C7H8ClNO3S (Cc): theory against experiment

Volume
- calculated, r²SCAN+rVV10: 9.97 Å³/atom
- expt.: 10.41 Å³/atom (173 K, diffraction)